Simulation summary

Task: estimate the HSE06 result for Be₂ZnTe₃ (space group Cc, No. 9).
Answer: calculated minimum direct band gap 3.11 eV, calculated SOC-corrected band gap 2.44 eV, D_calc 5.29 g/cm³ and decomposition energy (negative if stable) 14 meV per atom

Task: estimate the r²SCAN0 result for GaZnBaF₇ (space group P2₁/c, No. 14).
Answer: calculated minimum direct band gap 8.80 eV, D_calc 5.21 g/cm³ and decomposition energy (negative if stable) -4 meV per atom

Task: estimate the HSE06 result for NbCu₃Te₂Se₂ (space group Cmm2, No. 35).
Answer: calculated minimum direct band gap 2.31 eV, D_calc 5.68 g/cm³ and decomposition energy (negative if stable) 1 meV per atom

Task: estimate the HSE06 result for ZrBaTeO₆ (space group P-31c, No. 163).
Answer: calculated minimum direct band gap 4.66 eV and calculated SOC-corrected band gap 4.65 eV

Task: estimate the HSE06 result for Ca2ZrO4 (space group Pbam).
Answer: calculated minimum direct band gap 5.47 eV and calculated SOC-corrected band gap 5.46 eV

Q: What does HSE06 give for Zr₂Ba₃O₇ (space group I4/mmm, No. 139)?
A: The calculated minimum direct band gap is 4.85 eV.

Q: What does HSE06 give for CuHg2GaSe4 (space group I-42m)?
A: The calculated minimum direct band gap is 0.48 eV.

Task: estimate the HSE06 result for BaZnCl4 (space group Pnna).
Answer: calculated minimum direct band gap 6.17 eV, D_calc 3.24 g/cm³ and decomposition energy (negative if stable) -5 meV per atom

Q: What does HSE06 give for pseudobrookite TiGa₂O₅?
A: The calculated minimum direct band gap is 4.72 eV.

Q: What does HSE06 give for ordered AlSb₀.₅As₀.₅ (space group I-42d, No. 122)?
A: The calculated minimum direct band gap is 1.83 eV and the calculated SOC-corrected band gap is 1.68 eV.

Task: estimate the HSE06 result for BeK₄As₂ (space group R-3m, No. 166).
Answer: calculated minimum direct band gap 1.57 eV and calculated SOC-corrected band gap 1.49 eV

Task: estimate the HSE06 result for Zn₄KSbO₇ (space group P6₃mc, No. 186).
Answer: calculated minimum direct band gap 2.88 eV and calculated SOC-corrected band gap 2.88 eV

Task: estimate the HSE06 result for Zn₃Sr₂O₅ (space group Immm, No. 71).
Answer: calculated minimum direct band gap 2.61 eV

Task: estimate the HSE06 result for BaBi2O6 (space group P-31m).
Answer: calculated minimum direct band gap 2.86 eV and calculated SOC-corrected band gap 2.85 eV
Experiment gives it an optical gap of 2.6 eV (diffuse reflectance).

Q: What does HSE06 give for ScGaO3 (space group C2/m)?
A: The calculated minimum direct band gap is 5.33 eV and the calculated SOC-corrected band gap is 5.33 eV.

Q: What does HSE06+D3 give for molybdenum ditelluride (MoTe₂) (space group R3m, No. 160)?
A: The calculated minimum direct band gap is 1.66 eV, the calculated SOC-corrected band gap is 0.88 eV, the D_calc is 8.43 g/cm³ and the decomposition energy (negative if stable) is 8 meV per atom.
In experiments on MoTe2 (2H, P63/mmc), the band gap is 0.86 eV (300 K, near-infrared transmission in diamond anvil cell). In experiments on MoTe2 (hexagonal, P63/mmc), the density is 7.7 g/cm³ (298 K). In experiments on MoTe2 (P63/mmc), the smallest direct gap is 1.03 eV (room-temperature photoluminescence).